DFT results

## rhombohedral ordered PbZr0.6Hf0.4O3 (R3m)
DFT (PBE) results
volume: 14.9 Å³ per atom

## HfVO4 (Pc), spins alternating (001) planes
DFT (PBEsol) results
volume: 10.4 Å³ per atom

## monoclinic ordered CdSe0.25S0.25Te0.5 (Pm), ε_biax = +1.2% in the (001) plane
PET-OMat-S (machine-learned potential) results
volume: 32.4 Å³ per atom

## orthorhombic Si4 Ta1 Ti2 V1 (Pmmm)
DFT (r2SCAN) results
volume: 14.4 Å³ per atom

## rhombohedral ordered Mg0.5Zn0.5Se (R3m)
DFT (PBE) results
volume: 25.1 Å³ per atom

## cubic SrHfO3 (Pm-3m), at p = 3 GPa
BLYP results
volume: 14.3 Å³ per atom

## tetragonal ordered In0.25Ga0.75N (P-4m2), ε_biax = -1.2% in the (001) plane
SevenNet-l3i5 (machine-learned potential) results
volume: 12.6 Å³ per atom

## hexagonal Bi1 S4 V1 (P-6m2), -1.2% uniaxial deformation along [1-100]
PBE+D3(BJ) results
volume: 20.0 Å³ per atom

## monoclinic B1 C3 Co1 Sc3 (Cm)
DFT (PBE) results
volume: 11.6 Å³ per atom

## tetragonal Si1 Sn1 Te1 (P4/nmm), ε_biax = +1.6% in the (001) plane
rVV10 results
volume: 27.1 Å³ per atom

## hexagonal Cd1 N2 Si1 (P-6m2)
MACE-MPA-0 (machine-learned potential) results
volume: 13.7 Å³ per atom

## AgCu2Sn (F-43m)
PW91 results
volume: 16.5 Å³ per atom

## monoclinic As1 Ga1 In1 N1 (Pm)
MACE-MPA-0 (machine-learned potential) results
volume: 19.5 Å³ per atom

## rhombohedral ordered In0.4Ga0.4Al0.2As (R3m), ordered, space group R3m, 29% unlike pairs
DFT (r2SCAN) results
volume: 25.0 Å³ per atom

## NaCoO2 (Pmmn)
MACE-MPA-0+D3(BJ) (machine-learned potential) results
volume: 10.3 Å³ per atom

## monoclinic O9 Pb3 Ti1 Zr2 (Pm), ε_biax = -0.8% in the (010) plane
MACE-MPA-0 (machine-learned potential) results
volume: 14.6 Å³ per atom

## monoclinic N6 Nb3 Ta2 Zr1 (Cm), -0.75% uniaxial deformation along [001]
PET-MAD-S 1.6 (machine-learned potential) results
volume: 10.8 Å³ per atom

## trigonal O3 Ti1 Y1 (P3m1), at p = 5 GPa
PET-OMat-S (machine-learned potential) results
volume: 11.6 Å³ per atom
measured: O3 Ti1 Y1 (Pnma) at ambient pressure: volume = 11.47 Å³/atom (127 K, diffraction)

## tetragonal ordered TiPtGe0.5Si0.5 (P-4m2), ε_biax = +1.5% in the (001) plane
DFT (PBEsol) results
volume: 17.1 Å³ per atom

## hexagonal Al6 Cu1 Ir1 (P-6m2), at p = 5 GPa
DFT (r2SCAN) results
volume: 14.7 Å³ per atom

## Na2TaBiO6 (P4/mmm), +1% uniaxial strain along [100]
DFT (PBE) results
volume: 13.7 Å³ per atom

## cubic perovskite SrZrO3, ε_biax = +3% in the (111) plane
DFT (PBEsol) results
volume: 14.6 Å³ per atom
measured: unstrained SrZrO3 (Pnma): volume = 13.79 Å³/atom (diffraction)

## Hf2Nb2CN3 (I4/mmm), at 10 GPa
DFT (PBEsol) results
volume: 10.8 Å³ per atom

## Re2CoGa (Fm-3m)
MACE-MPA-0 (machine-learned potential) results
volume: 13.6 Å³ per atom